Computed values

Ag4CuIr3 (P2/m) by PBEsol -> power reflection coefficient at 589 nm 68.30 %, refractive index at 589 nm 2.231, k (589 nm) 4.209, refractive index at 193 nm 1.329, k (193 nm) 1.583
GeSi2Sn (P2/m), biaxial ε∥ = +0.5%, (010) plane by PBEsol -> total energy per atom referenced to zero strain 0.497 meV atom⁻¹, average of the two in-plane principal stresses (tension taken as positive) 0.666 GPa
Mn2HfZr2S8 (C2/m) by HSE03 -> net magnetic moment μ 0.77 μB/atom
FSeY (C2/m) by r2SCAN+D3(BJ) -> computed Eg (direct) 2.821 eV
2H delafossite CrCuO2, biaxial ε∥ = -0.75%, (0001) plane by PBEsol -> maximum local spin moment 2.808 μ_B, magnetocrystalline anisotropy energy (MAE, easy axis positive) 0.005 meV atom⁻¹, K_MCA (> 0 for an easy axis) 0.070 MJ/m³, orbital contribution to the magnetic moment of the most magnetic element -0.029 μ_B, total energy per atom referenced to zero strain 1.040 meV atom⁻¹, average of the two in-plane principal stresses (tension taken as positive) -2.018 GPa; vs lab value: CrCuO2 (R-3m): ordered moment 2.8 μB (for Cr, give or take 0.2, the largest moment of an elliptical helix, at 5 K, by neutron diffraction, on a single crystal)
Ag2SeSrTe (P3m1) by PBEsol (remark: doubtful: the gap is so narrow that the bands may be inverted) -> directional harmonic mean hole mass ⟨1/mh*⟩⁻¹ 0.142 m_e
Mg2Se5Zn3 (Imm2), fixed Mg2Zn3S5 cell by PBEsol -> directional harmonic mean hole mass ⟨1/mh*⟩⁻¹ 0.340 m_e
CoPt2W (Cmcm), at 6 GPa by v2-sregTM -> net magnetic moment μ 0.16 μB/atom
C6H4FNO2 (P1), at 2 GPa by LDA -> directional harmonic mean hole mass ⟨1/mh*⟩⁻¹ 4.408 m_e
A15 V3Sn (Pm-3n), -3.6% uniaxial strain along [111], other dimensions held by PBEsol -> computed band gap Eg 0.00 eV; vs lab value: unstrained V3Sn (A15, Pm-3n): band gap 0 eV (a metal, no gap)
Al6AsN5 (P31m) by PBEsol -> C33 322.9 GPa, C44 83.58 GPa, Poisson's ratio (Hill) 0.264, longitudinal wave velocity of the polycrystalline aggregate 9.034 km/s, shear sound speed (polycrystalline) 5.117 km/s, Debye temperature from elastic constants 741.2 K
Ni8Zr (I4/mmm), ferromagnetic order by TASK -> net magnetic moment μ 0.36 μB/atom
BLiSe2 (I-42d) by MS0 -> onset of the high-absorption region (α ≥ 10/μm) 4.460 eV, power reflection coefficient at 589 nm 18.34 %, refractive index at 589 nm 2.498, k (589 nm) 0.000, refractive index at 193 nm 3.032, k (193 nm) 2.117
Hf2InN (R-3m) by PBEsol -> enthalpy of formation -1.15 eV atom⁻¹
Au5FePdPt (Pmm2) by PET-OMat-S (machine-learned potential) (remark: not the ground state) -> enthalpy of formation 0.03 eV atom⁻¹
C2GaTa4Zn (P-6m2) by vdW-DF (remark: doubtful: it includes the strain energy of another functional's geometry) -> enthalpy of formation -0.47 eV atom⁻¹
Rb2SnSe2O8 (R-3m) by HSE06 -> average volume per atom 16.5 A^3/atom
C4H4Br2 (P-1) by r2SCAN+D3(BJ) -> enthalpy of formation -0.02 eV atom⁻¹
KO2V (C2/m) by PBEsol -> crystal density 4.303 g/cm³, nearest-neighbor distance averaged over all atoms 2.168 angstrom, length of lattice vector a 5.269 angstrom, lattice parameter b 2.980 angstrom, c 6.252 angstrom, β (conventional cell) 106.3 deg
AsHRb2Si (P2_1/m) by r2SCAN -> enthalpy of formation -0.35 eV atom⁻¹
MoO6Sr3 (C2/m), uniaxially strained by -2.25% along [010], zero transverse strain by PET-MAD-S 1.6 (machine-learned potential) -> total energy per atom referenced to zero strain 4.202 meV atom⁻¹, σ (uniaxial, tension positive) -4.087 GPa
CaYLi2In2 (P-3m1) by r2SCAN -> density of states within about 0.2 eV of the Fermi energy 0.583 states/eV per atom
NSc2YZn (P4/mmm) by r2SCAN (remark: without LO-TO splitting) -> highest phonon wavenumber at q = 0 (without LO–TO splitting) 452 1/cm
CrS2 (R3m) by LDA -> average volume per atom 15.1 A^3/atom